First-principles data

Pb3ZrTiRuO9 (Amm2, #38), +2.4% (100) biaxial strain | PBEsol+U | magnetic moment per atom: 0.12 Bohr magnetons per atom
NaCrTe2 (R-3m, #166), at the lattice parameters of AgCrTe2 | DFT (PBEsol) | magnetic moment per atom: 0.75 Bohr magnetons per atom [experimental value: unstrained NaCrTe2 (P-3m1): saturation moment per atom = 0.65 μB (single crystal, in a saturating field, 2 K, SQUID magnetometry)]
LaFeSnN (P4/nmm, #129), ferromagnetic (110) sheets with alternating magnetization | hybrid DFT (HSE06) | magnetic moment per atom: 0.00 Bohr magnetons per atom
Co2Pt6Ni (Fmmm, #69) | N12 | magnetic moment per atom: 0.73 Bohr magnetons per atom
MnFeCo6 (Pmmm) | DFT (r2SCAN) | magnetic moment per atom: 2.16 Bohr magnetons per atom
mu-W6Fe7 | DFT (r2SCAN) | magnetic moment per atom: 1.15 Bohr magnetons per atom
Cr3NiAl4 (P4/mmm, #123) | DFT (r2SCAN) | magnetic moment per atom: 1.04 Bohr magnetons per atom
Fe6PtPdAg2 (P4mm, #99), at the lattice parameters of Fe6PtPdNi2 | hybrid DFT (HSE06) | magnetic moment per atom: 1.93 Bohr magnetons per atom
VSe (P63/mmc, #194) | DFT-LDA (remark: not the ground state) | magnetic moment per atom: 1.30 Bohr magnetons per atom
Pt3Ni3Cd2 (Pmmm, #47), ferromagnetic configuration | TASK | magnetic moment per atom: 0.31 Bohr magnetons per atom
Ni7Ag (Fmm2, #42) | mBEEF | magnetic moment per atom: 0.66 Bohr magnetons per atom
RaMnTeO6 (P312), at 2 GPa | DFT (PBEsol) | magnetic moment per atom: 0.33 Bohr magnetons per atom
CoCl2 (P-3m1, #164) | r2SCAN+rVV10 | magnetic moment per atom: 1.00 Bohr magnetons per atom
Pb2CoTeO6 (R-3, #148), ε_[0001] = +3.6%, uniaxial | DFT-LDA | magnetic moment per atom: 0.30 Bohr magnetons per atom
Sm2Ir3PdSi4 (P-4m2) | DFT-LDA | magnetic moment per atom: 1.13 Bohr magnetons per atom
TaMn4Au (F-43m, #216) | DFT (r2SCAN) | magnetic moment per atom: 2.08 Bohr magnetons per atom
CaReF6 (R-3m, #166) | DD-RSH-CAM | magnetic moment per atom: 0.38 Bohr magnetons per atom
ZrCrIr6 (P4/mmm, #123), at the lattice parameters of TaCrIr6 | DFT (r2SCAN) | magnetic moment per atom: 0.15 Bohr magnetons per atom
pyrochlore Lu2V2O7 (Fd-3m, #227), P = 2 GPa | hybrid DFT (HSE06) | magnetic moment per atom: 0.18 Bohr magnetons per atom [experimental value: Lu2V2O7 (Fd-3m): net moment = 0.176 μB/atom (at 5 K, by magnetisation measurements, on a polycrystal)]
rhombohedral BiFeO3 (R3c), +2% biaxial strain in the (11-20) plane | HISS | magnetic moment per atom: 0.00 Bohr magnetons per atom [experimental value: BiFeO3 (perovskite): saturation moment per atom = 0.01 μB (in a saturating field, 5 K, weak ferromagnetism of canted antiferromagnet, epitaxial film, SQUID magnetometry)]
PrCuO3 (R-3c, #167) | SOGGA | magnetic moment per atom: 0.30 Bohr magnetons per atom
C10H10FeN4O10 (P-1, #2) | hybrid DFT (HSE06) | magnetic moment per atom: 0.11 Bohr magnetons per atom
Ti7Fe4Co2 (C2/m, #12), P = 6 GPa | DFT (r2SCAN) (remark: doubtful) | magnetic moment per atom: 0.46 Bohr magnetons per atom
CoCr2SnO6 (R3, #146) | DFT (PBEsol) | magnetic moment per atom: 0.30 Bohr magnetons per atom